1. YRh2Zn3 (No. 191): GGA-PBEsol B_0 135 GPa
2. TiZnAl (No. 194), uniaxially strained by -1% along [1-100]: BLYP (remark: doubtful) density of states within about 0.2 eV of the Fermi energy 0.524 states/eV per atom
3. BaCoBi2 (No. 63), FM: r²SCAN density of states within about 0.4 eV of the Fermi energy 0.490 states/eV per atom, DOS spin polarization near E_F -15.07 %, maximum local spin moment 1.544 μ_B
4. Cr4FeCoAl6 (No. 38): PBEsol+DMFT (remark: not the ground state) long-time d-shell moment in the paramagnet (maximum over sites) 2.787 μ_B, largest equal-time local magnetic moment of any d shell 3.159 μ_B
5. Ba5Ga5Ge (No. 187): r²SCAN density 5.535 g/cm^3, average nearest-neighbor distance ⟨d_NN⟩ 3.098 Å, lattice parameter a 5.998 Å, c lattice constant 10.67 Å, mean Ge-site bond distance (CN = 5) 3.467 Å
6. Zr2Ir2SnAl (No. 187): AM05 enthalpy of formation -0.71 eV atom⁻¹
7. In3GaAl6As6Sb4 (No. 5): HSE lattice parameter a 5.999 Å, b 29.99 Å, c lattice constant 5.999 Å, density 4.654 g/cm^3, average nearest-neighbor distance ⟨d_NN⟩ 2.560 Å, conventional unit-cell parameter β 90.00 degrees
8. Zr5TaGe4 (No. 83), -1% (001) biaxial strain: GAM (remark: doubtful: the k-mesh, or the interpolation on it, may be too coarse) density of states within about 0.2 eV of the Fermi energy 0.608 states/eV per atom
9. YCdAsO (No. 129): GGA-PBEsol C33 103.4 GPa, C44 21.93 GPa, Poisson's ratio ν_H in the Hill approximation 0.300, longitudinal sound velocity v_l (polycrystalline) 4.335 km s⁻¹, shear sound speed (polycrystalline) 2.315 km s⁻¹, Debye temperature from elastic constants 291.6 K
10. MgCu2HfTe4 (No. 121): HSE computed smallest valence-to-conduction band gap at the same k-point 1.895 eV
11. Rb2VBr5 (No. 107): r²SCAN (remark: doubtful: the average over energy may be far from the value at the Fermi level itself, and can even change the other way) density of states within about 0.2 eV of the Fermi energy 0.697 states/eV per atom
12. PbSn2HgSe4 (No. 65): GGA-PBEsol density of states within about 0.2 eV of the Fermi energy 0.168 states/eV per atom
13. Ti2Te (No. 194): PET-MAD-S 1.6 (machine-learned potential) C44 75.67 GPa, Poisson's ratio ν_H in the Hill approximation 0.246, longitudinal sound velocity v_l (polycrystalline) 5.417 km s⁻¹, shear sound speed (polycrystalline) 3.144 km s⁻¹, Debye temperature from elastic constants 382.1 K
14. MgZn6Se5Te2 (No. 160): r²SCAN enthalpy of formation -0.80 eV atom⁻¹
15. RhAlCu2 (No. 25), (001)-plane biaxial strain: -3%, cell clamped out of plane: r²SCAN average nearest-neighbor distance ⟨d_NN⟩ 2.468 Å, shortest Rh–X distance (X in the first shell) 2.498 Å, longest Rh bond length in the first coordination shell 2.711 Å
16. Hg2GaAlCl4 (No. 8): GGA-PBEsol (remark: doubtful) b 12.56 Å
17. CaFeNiSi2 (No. 22): DFT-LDA density of states within about 0.4 eV of the Fermi energy 0.594 states/eV per atom
18. FeCo6Pt7 (No. 12), +1% (001) biaxial strain: GGA-PBEsol lattice parameter a 8.334 Å, b 3.799 Å, c lattice constant 11.75 Å, density 16.03 g/cm^3, average nearest-neighbor distance ⟨d_NN⟩ 2.610 Å, shortest Co–X distance (X in the first shell) 2.607 Å
19. CO2 (Pnma), at 1.5 GPa: r2SCAN+D3(BJ) m_e* 0.86 m_e
20. ScTiNO2 (Imma): HSE V/N 10.6 Å3/atom
21. MgCrIn4Se8 (No. 160): GGA-PBEsol computed band gap E_g 0.00 eV
22. Ta2Ti2BiSb (I4mm): r²SCAN density 10.46 g/cm^3, average nearest-neighbor distance ⟨d_NN⟩ 2.807 Å, lattice parameter a 4.349 Å, c lattice constant 13.23 Å, mean Ta-site bond distance (CN = 5) 2.794 Å
23. TaSe5 (Cmcm): r2SCAN+D3(BJ) lattice parameter a 3.517 Å, b 13.44 Å, c lattice constant 12.54 Å, density 6.448 g/cm^3, average nearest-neighbor distance ⟨d_NN⟩ 2.521 Å, shortest Ta–X distance (X in the first shell) 2.604 Å
24. In2ZrTiF10 (C2/m): r²SCAN (remark: doubtful) m_e* 9.23 m_e
25. ZrCoZn5 (P4/mmm), -0.8% biaxial strain in the (001) plane: r²SCAN computed band gap E_g 0.00 eV
26. Nb2TaVGe2 (Immm): MACE-MPA-0 (machine-learned potential) B_0 175 GPa
27. Xe (Im-3m): HSE06+BSE exciton binding energy (lowest direct state) 1.609 eV, lowest bright exciton energy 5.769 eV, strong-absorption edge at α = 10 × 10⁴ cm⁻¹ 5.544 eV, reflectivity R(λ = 589 nm) 5.255 %, RI at 589 nm 1.595; vs experimental value: Xe (solid, Fm-3m): exciton binding energy 1 eV (Frenkel exciton, gap minus lowest exciton energy), refractive index 1.49 (at 488 nm, 60 K)
28. GaSc2InN4 (No. 10): B3LYP computed smallest valence-to-conduction band gap at the same k-point 3.504 eV
29. B-Ta2O5, -2% (100) biaxial strain: evGW@r2SCAN computed smallest valence-to-conduction band gap at the same k-point 5.418 eV; vs experimental value: unstrained Ta2O5 (Amm2): band gap 4.0 eV (powder, diffuse reflectance)
30. Hf2Co2SiGe3 (Amm2): HSE V/N 15.2 Å3/atom
31. pyrite-type GeN2 (No. 205): TASK computed smallest valence-to-conduction band gap at the same k-point 4.070 eV
32. Ga6NP4As (P3m1): GFN1-xTB (tight binding) V/N 21.2 Å3/atom